(001)-oriented K<sub>2</sub>CdGeSe<sub>4</sub> surface [No. 121], film 10.2 angstroms in thickness by HSE06 → computed smallest valence-to-conduction band gap at the same k-point 0.576 eV
(110)-oriented CdSn<sub>4</sub>Te<sub>5</sub> surface [No. 79], film 7.0 angstroms in thickness by HSE06 → computed smallest valence-to-conduction band gap at the same k-point 1.279 eV
cadmium diarsenide (CdAs<sub>2</sub>) [No. 14], (001) surface plane, film 8.2 angstroms in thickness by HSE06 (remark: doubtful: the cells may differ in a second way, such as a distortion that only some of them made, so their differences needn't come from the stated change) → computed smallest valence-to-conduction band gap at the same k-point 1.051 eV
(010)-oriented Mg<sub>2</sub>AgInSe<sub>4</sub> surface [No. 8], film 4.3 angstroms in thickness by HISS → computed smallest valence-to-conduction band gap at the same k-point 3.183 eV
(11-20)-oriented In<sub>2</sub>Al<sub>2</sub>NP<sub>3</sub> surface [No. 156], film 9.6 angstroms in thickness by HSE12s → computed smallest valence-to-conduction band gap at the same k-point 1.540 eV
sodium gallate (NaGaO<sub>2</sub>), slab cut parallel to the (010) plane, ca. 7 Å thick, outermost sodium exchanged for silver by HISS → computed smallest valence-to-conduction band gap at the same k-point 3.855 eV
(11-20)-oriented BaPtTeO<sub>6</sub> surface [No. 149], film 5.3 angstroms in thickness by HISS (remark: doubtful: the cells may differ in a second way, such as a distortion that only some of them made, so their differences needn't come from the stated change) → computed smallest valence-to-conduction band gap at the same k-point 2.407 eV
ordered Mg<sub>0.25</sub>Cd<sub>0.5</sub>Zn<sub>0.25</sub>S [No. 160] by WC → computed smallest valence-to-conduction band gap at the same k-point 1.535 eV
(010)-oriented NbVO<sub>5</sub> surface [No. 11], film 9.2 angstroms in thickness by HSE06 → computed smallest valence-to-conduction band gap at the same k-point 3.176 eV
barium thioaluminate (BaAl<sub>2</sub>S<sub>4</sub>), slab cut parallel to the (100) plane, roughly 8 angstroms thick, using the ordered phase's crystallographic axes, outermost sulfur atoms replaced by oxygen by HSE06 → computed smallest valence-to-conduction band gap at the same k-point 4.243 eV
(001)-oriented ordered SrSe<sub>0.8</sub>Te<sub>0.2</sub> surface [No. 87], film 12.6 angstroms in thickness by LDA → computed smallest valence-to-conduction band gap at the same k-point 2.005 eV
YSeO3F [P21/m], (010) surface, 14.0 Å film by HSE06 → computed smallest valence-to-conduction band gap at the same k-point 5.482 eV
BiIn3Sb2Te9 [Cm] by HSE06+D3(BJ) → computed smallest valence-to-conduction band gap at the same k-point 0.601 eV
(001)-oriented Cd<sub>3</sub>O<sub>2</sub>Cl<sub>2</sub> surface [No. 14], film 6.0 angstroms in thickness by HSE06 → computed smallest valence-to-conduction band gap at the same k-point 3.069 eV
(101)-oriented rutile magnesium fluoride surface, film 12.8 angstroms in thickness by PBEsol → computed smallest valence-to-conduction band gap at the same k-point 6.102 eV [measured: bulk MgF2 (P42/mnm): band gap 12.0 eV]
Na2Li2SrP2 [R-3m], (11-20) surface, 4.4 Å film by HSE12s → computed smallest valence-to-conduction band gap at the same k-point 1.077 eV
(010)-oriented Ba<sub>2</sub>BiSbO<sub>6</sub> surface [No. 12], film 6.0 angstroms in thickness by r2SCAN+D4 → computed smallest valence-to-conduction band gap at the same k-point 2.928 eV
(110)-oriented TaCoCuAl surface [No. 216], film 4.2 angstroms in thickness by optB86b-vdW (remark: doubtful: the gap is so narrow that the bands may be crossed or inverted) → computed smallest valence-to-conduction band gap at the same k-point 0.176 eV
(101)-oriented AuGaSe<sub>2</sub> surface [No. 121], film 15.4 angstroms in thickness by PBEsol → computed smallest valence-to-conduction band gap at the same k-point 1.446 eV
(100)-oriented BaSrSi surface [No. 62], film 12.6 angstroms in thickness by r2SCAN+SOC → computed smallest valence-to-conduction band gap at the same k-point 0.302 eV
(0001)-oriented alpha-quartz silica surface, film 5.5 angstroms in thickness by PBEsol+D3(BJ) → computed smallest valence-to-conduction band gap at the same k-point 3.741 eV [measured: bulk SiO2 (P42/mnm): optical gap 8.75 eV (single crystal, 290 K, optical absorption threshold)]
(110)-oriented ZrNiCuAl surface [No. 216], film 4.3 angstroms in thickness by HSE12s → computed smallest valence-to-conduction band gap at the same k-point 0.395 eV
Ag2ClBr [Fmm2] by HSEsol → computed smallest valence-to-conduction band gap at the same k-point 2.582 eV
InAlAsSb [P3m1], (11-20) surface, 10.8 Å film by HISS+SOC → computed smallest valence-to-conduction band gap at the same k-point 1.714 eV
(010)-oriented InAuZrTe<sub>3</sub> surface [No. 11], film 4.1 angstroms in thickness by HISS → computed smallest valence-to-conduction band gap at the same k-point 1.970 eV
(11-20)-oriented ordered AlP<sub>0.5</sub>As<sub>0.5</sub> surface [No. 166], film 3.6 angstroms in thickness by r²SCAN → computed smallest valence-to-conduction band gap at the same k-point 0.587 eV
(010)-oriented Ba<sub>2</sub>SbSnP surface [No. 11], film 4.6 angstroms in thickness by PBEsol → computed smallest valence-to-conduction band gap at the same k-point 0.465 eV
(010)-oriented Cs<sub>2</sub>SiH<sub>2</sub>F<sub>4</sub> surface [No. 12], film 11.8 angstroms in thickness by N12-SX → computed smallest valence-to-conduction band gap at the same k-point 5.233 eV
BaCa2Br6 [P-31m], (11-20) surface, 3.7 Å film by HSEsol → computed smallest valence-to-conduction band gap at the same k-point 5.294 eV
α-tin selenide by r2SCAN+rVV10 → computed smallest valence-to-conduction band gap at the same k-point 1.145 eV [measured: smallest direct gap 1.3 eV]
(11-20)-oriented YTlSeTe surface [No. 187], film 4.2 angstroms in thickness by PBEsol → computed smallest valence-to-conduction band gap at the same k-point 2.048 eV
Ca<sub>2</sub>LaBiO<sub>6</sub> [No. 148] by r²SCAN → computed smallest valence-to-conduction band gap at the same k-point 3.148 eV